PBEsol run on NaCl-type NaBr, pressurized to 4.5 GPa finished: electron effective mass m* = 0.29 m_0
PET-MAD-S 1.6 (machine-learned potential) run on Ti5Nb (Pmmm), ε_biax = +1.2% in the (010) plane finished: atomic volume = 17.7 Å³ per atom
PET-OMAD-S (machine-learned potential) run on In6P2As3Sb (P3m1) finished: atomic volume = 22.6 Å³ per atom
LDA run on NbRuCoAl (P4mm), -2.4% biaxial strain in the (001) plane finished: density of states within about 0.2 eV of the Fermi energy = 0.873 states/eV per atom, mean Fermi velocity ⟨v_F⟩ = 2.657 10⁵ m/s
PBEsol run on SrSc2ZrO6 (I-42m), on the lattice of BaSc2ZrO6 finished: mean distance to the closest neighbouring atom = 2.143 Å, avg. NN distance at the Sr site (20 neighbors) = 3.119 Å
r2SCAN+rVV10 run on PbHg2SSe2 (P-3m1) finished: calculated VBM–CBM gap = 0.00 eV
PW91 run on B2 NaF finished: atomic volume = 11.6 Å³ per atom; vs measured: NaF (Fm-3m): volume = 12.44 Å³/atom (303 K, diffraction)
optB88-vdW run on CdFeOS (R3m) finished: mean Fermi velocity ⟨v_F⟩ = 1.836 10⁵ m/s, spin polarization near the Fermi level = -55.78 %, maximum local spin moment = 3.316 Bohr magnetons
PBE run on HfTiNbN3 (P3m1), ε_biax = -0.8% in the (0001) plane finished: out-of-plane strain normal to (0001) = 0.750 %
HSE06 run on InAlP2 (P-4m2), +1% axial strain along [110] at fixed cross-section finished: calculated smallest direct gap = 2.256 eV; vs measured: In0.5Al0.5P (zincblende random alloy, F-43m): smallest direct gap = 2.6 eV (film, low-temperature optical absorption)
PBEsol run on LaScAl2O6 (I-42m) finished: calculated density = 5.488 g cm⁻³, mean distance to the closest neighbouring atom = 1.971 Å, unit-cell parameter a = 5.211 Å, unit-cell edge length c = 7.439 Å, avg. NN distance at the Sc site (4 neighbors) = 2.165 Å
PBEsol run on TiNbO4 (P-4m2), at 1.5 GPa finished: net magnetic moment μ = 0.15 μB/atom
PBE run on RbTlBi2O4 (C2) (remark: doubtful) finished: hole effective mass (harmonic mean over directions) = 1.989 m_0
PBE run on YAlN2 (P4/mmm), fixed YScN2 cell finished: modulus of rigidity (Hill average) = 101.4 GPa, E_Hill = 237.8 GPa, C11 = 280.2 GPa, C12 = 7.22 GPa, C13 = 75.71 GPa, C33 = 212.4 GPa
PET-MAD-S 1.6 (machine-learned potential) run on K2SeBr6 (Fm-3m) finished: atomic volume = 32.1 Å³ per atom; vs measured: volume = 30.91 Å³/atom (diffraction)
LDA run on Ti4GaAl3 (Pmmm), ε_biax = +1% in the (010) plane (remark: doubtful: it includes the strain energy of another functional's geometry) finished: strain energy = 11.91 meV per atom